| Crystal | Symmetry | System | Functional | ΔHf [eV atom⁻¹] | experiment |
|---|---|---|---|---|---|
| rhombohedral C2N3Ti8 | R-3m, #166 | - | r²SCAN | -1.3 | - |
| tetragonal TaW7 | P4/mmm, #123 | - | r²SCAN | -0.1 | - |
| Zr32C31 | Pm-3m | - | r²SCAN | -1.0 | - |
| trigonal O2Sn3Sr9 | P-3m1, #164 | - | r²SCAN | -1.3 | - |
| cubic Co13Ni16 | I-43m, #217 | - | r²SCAN | 0.1 | - |
| trigonal HgMgSSe | P3m1, #156 | - | r²SCAN | -0.9 | - |
| orthorhombic Cu2InSr2 | Immm, #71 | - | r²SCAN | -0.2 | - |
| mu-Co7Nb6 | - | - | r²SCAN | -0.1 | - |
| tetragonal Ag2BeS4Si | I-4, #82 | - | r²SCAN | -0.7 | - |
| ScRhH3 | Pm-3m | - | r²SCAN | -0.5 | - |
| orthorhombic Al4C4Si | Pnma, #62 | - | HSE06 | -0.2 | - |
| monoclinic HfN5Y4 | C2/m, #12 | - | r²SCAN | -2.0 | - |
| hexagonal MnSiTa | P-62m, #189 | - | r²SCAN | -0.6 | - |
| monoclinic silver orthovanadate | - | - | r2SCAN+rVV10 | -1.3 | - |
| Nb2MoB2 | P4/mbm | - | r²SCAN | -0.7 | - |
| alpha-magnesium pyrovanadate | - | - | r²SCAN | -2.8 | Mg2V2O7 (triclinic, P-1): formation enthalpy = -2835.9 kJ/mol (298 K) |
| triclinic Fe15O16 | P1, #1 | - | r2SCAN+U | -1.4 | - |
| trigonal P2YbZn2 | P-3m1, #164 | - | r²SCAN | -0.9 | - |
| trigonal indium(I) selenide (In2Se) | P-3m1, #164 | - | HSE06+D3 | -0.3 | - |
| tetragonal strontium bismuth tantalate (SrBi2Ta2O9) | I4/mmm, #139 | - | r²SCAN | -2.6 | - |
| hexagonal AlMnPt | P63/mmc, #194 | - | r²SCAN | -0.8 | - |
| stannite-type Ag2FeS4Sn | - | - | r²SCAN | -0.4 | formation enthalpy = -322.1 kJ/mol, or -0.4173 eV/atom (298 K, solid-state EMF) |
| rhombohedral AlB6O18ScSr6 | R-3, #148 | - | r²SCAN | -3.1 | - |
| rhombohedral C5Zr8 | R-3m, #166 | spin polarisation off | r²SCAN | -0.8 | - |
| ZnAl2GeN4 | I-42m | - | r²SCAN | -1.0 | - |
| tetragonal BInNdPd4Rh2 | P4mm, #99 | - | r²SCAN | -0.7 | - |
| tetragonal lithium nickel vanadate (LiNiVO4) | P4322, #95 | - | r2SCAN+U | -2.1 | - |
| HfZn4 | Imma | - | r²SCAN | -0.2 | - |
| chalcopyrite zinc silicon phosphide | I-42d, #122 | - | r2SCANh | -0.4 | formation enthalpy = -123.9 kJ/mol |
| trigonal Ge2O6Zr | P-31m, #162 | - | r²SCAN | -2.4 | - |
| rhombohedral Bi2SnTe4 | R-3m, #166 | - | HSE06+D3 | -0.3 | formation enthalpy = -170.5 kJ/mol (298 K, EMF) |
| cubic Ru2TaTi | Fm-3m, #225 | - | r²SCAN | -0.6 | - |